DFT results

We ran r2SCAN meta-GGA on tetragonal SrScNiAs2 in I-4m2 and found that its density is 5.228 g/cm³, its mean distance to the nearest neighbour is 2.720 Å, its lattice constant a is 4.075 Å, its lattice constant c is 13.05 Å and its mean distance from the Sc site to its 4 nearest neighbours is 2.563 Å.
We ran revPBE0 on cubic Cs2YAgBr6 in Fm-3m and found that its calculated band gap is 5.40 eV.
We ran r2SCAN meta-GGA on tetragonal MgSc2Pd3 in P4/mmm and found that its lattice constant a is 3.275 Å, its lattice constant c is 9.629 Å, its density is 6.968 g/cm³, its mean distance to the nearest neighbour is 2.810 Å, its shortest distance from Mg to its first shell of neighbours is 2.798 Å and its longest distance from Mg to its first shell of neighbours is 3.275 Å.
We ran r2SCAN+SOC on tetragonal LaHfGe in P4/nmm and found that its volume is 25.2 Å³/atom.
We ran DFT (PBEsol) on orthorhombic LaScO3 in Pnma (-1.2% uniaxial strain along [010]) and found that its lowest optical phonon at the zone centre (negative if imaginary) is 90.06 cm⁻¹, its mean electronic relative permittivity is 5.083 and its long-wavelength refractive index (mean over directions) is 2.255. Experimentally, LaScO3 (Pnma) has a refractive index of 2.15 (film, ellipsometry at 400 nm).
We ran GW (G0W0@PBE) on orthorhombic SrCa2Se3 in Immm and found that its calculated band gap is 3.53 eV.
We ran r2SCAN meta-GGA on TaCr2SiC4 in P3m1 (at 4.5 GPa) and found that its volume is 11.4 Å³/atom.
We ran PET-MAD-S 1.6 (machine-learned potential) on trigonal CaSr5As4 in P-3m1 and found that its volume is 32.4 Å³/atom.
We ran HSE03 on Al5PSb4 in R3m (at 3 GPa) and found that its calculated smallest direct gap is 0.849 eV.
When TaV2N in C2/m is calculated with HSE06 hybrid DFT, the formation energy is -0.86 eV/atom.
When chalcopyrite CuBSe2 (uniaxial ε_[110] = +3%, ε⊥ = 0) is calculated with RS-DDH, the calculated band gap is 2.26 eV.
When trigonal ZrSn2S3Se3 in P3m1 is calculated with rVV10 (remark: without LO-TO splitting), the highest zone-center phonon frequency is 314 cm-1.
We ran HSE06 hybrid DFT on Hf2MoPd in P4/mmm and found that its lowest optical phonon at the zone centre (negative if imaginary) is 67.43 cm⁻¹.
When In2Al2SbAs3 in P-4m2 is calculated with r2SCAN meta-GGA, the volume is 27.0 Å³/atom.
When tetragonal Co4Si in I4/m (-0.5% [001] uniaxial strain) is calculated with MACE-MPA-0 (machine-learned potential), the energy relative to the unstrained cell is 0.133 meV/atom and the uniaxial stress, positive in tension is -0.796 GPa.
When monoclinic ScGe2SbSe4S in Cm is calculated with DFT (PBEsol) (remark: doubtful), the mean electronic relative permittivity is 25.20 and the long-wavelength refractive index (mean over directions) is 5.020.
When AgCoPd2As2 in P-4m2 is calculated with PET-OMat-S (machine-learned potential), the lowest optical phonon at the zone centre (negative if imaginary) is 27.71 cm⁻¹.
When rhombohedral Ga3Al5Sb8 in R3m is calculated with PET-OMAD-S (machine-learned potential), the shear modulus (Hill average) is 28.06 GPa, the Young's modulus (Hill average) is 70.36 GPa, the elastic constant C11 is 90.30 GPa, the elastic constant C12 is 28.92 GPa, the elastic constant C13 is 23.17 GPa and the elastic constant C33 is 97.66 GPa.
When In3BP3Sb in Amm2 is calculated with AK13 (remark: doubtful), the mean electronic relative permittivity is 10.66 and the long-wavelength refractive index (mean over directions) is 3.266.
When Rh8PdPt in P4/m is calculated with HSE06 hybrid DFT, the volume is 13.8 Å³/atom.
We ran DFT (PBEsol) on orthorhombic B3As2Sb in Imm2 (-1.5% [010] uniaxial strain) and found that its longest distance from B to its first shell of neighbours is 2.245 Å and its mean transverse strain is 0.223 %.
We ran r2SCAN-L on tetragonal WSi in P4/nmm and found that its volume is 14.1 Å³/atom.
We ran DFT-LDA on half-Heusler YPdSb in F-43m and found that its volume is 22.4 Å³/atom.
When tetragonal Ba4Co2Ag2CN in I4/mmm is calculated with AM05, the density of states within about 0.4 eV of the Fermi level is 0.642 states/eV per atom and the highest zone-centre vibration of the computed cell is 800.1 cm⁻¹.
When trigonal InGa7Se6S2 in P3m1 (-2% [11-20] uniaxial strain) is calculated with r2SCAN+D3(BJ)-ATM, the energy relative to the unstrained cell is 2.973 meV/atom and the uniaxial stress, positive in tension is -1.973 GPa.
We ran r2SCAN meta-GGA on orthorhombic W2VSi2Ge in Cmmm and found that its density is 10.63 g/cm³, its mean distance to the nearest neighbour is 2.509 Å, its lattice constant a is 3.286 Å, its lattice constant b is 4.469 Å, its lattice constant c is 11.64 Å and its mean distance from the W site to its 12 nearest neighbours is 2.790 Å.
We ran PET-OMat-S (machine-learned potential) on CdHg2ZnTe4 in P-4m2 (-2% biaxial strain in the (110) plane) and found that its energy relative to the unstrained cell is 3.832 meV/atom and its mean in-plane stress, positive in tension is -0.874 GPa.
When hexagonal vanadium diselenide in P63/mmc (in the unit cell of VS2) is calculated with HSE06+D3(BJ), the calculated band gap is 0.00 eV.
When cubic Ru3PdAl4 in Im-3m is calculated with r2SCAN meta-GGA, the volume is 13.4 Å³/atom.
When tetragonal TiPd5Sb in P4/mmm is calculated with PBEsol+DMFT, the largest lasting moment of a d shell in the paramagnet is 0.209 μB, the largest instantaneous moment of a d shell is 1.591 μB and the mass enhancement of the quasiparticles is 1.149.
When tetragonal Zr2Ti2BiSb in I4mm is calculated with r2SCAN+SOC, the volume is 21.1 Å³/atom.
We ran WC on hexagonal boron phosphide in P63/mmc and found that its density of states within about 0.2 eV of the Fermi level is 0.257 states/eV per atom, its mean Fermi velocity is 10.56 10⁵ m/s and its energy relative to the zinc blende structure is 1093 meV/atom.